Computed values

crystal; symmetry; system; expt.; functional; result
RuNiAl2; P4/mmm; uniaxial [001] strain of -0.8%; -; PW91; calculated energy band gap 0.00 eV
PbCl2; Fm-3m; -3% uniaxial strain along [110]; unstrained PbCl2 (Pnma): volume 25.91 Å³/atom (diffraction); r2SCAN; volume per atom 28.4 A^3/atom
YScTi2O7; C2; uniaxial [100] strain of +1%; -; SevenNet-l3i5 (machine-learned potential); "total energy per atom referenced to zero strain 0.497 meV/atom; longitudinal stress in uniaxial tension (+) or compression (−) 1.113 GPa"
NbWMo2S5Se3; -; two-dimensional (2D) nanosheet, isotropic in-plane strain of -2%; -; PBE; "average DOS within approximately ±0.2 eV of the Fermi level 0.447 states/eV per atom; total energy per atom referenced to zero strain 12.46 meV/atom; mean in-plane stress (σ_xx + σ_yy)/2 (negative in compression) -2.917 N/m"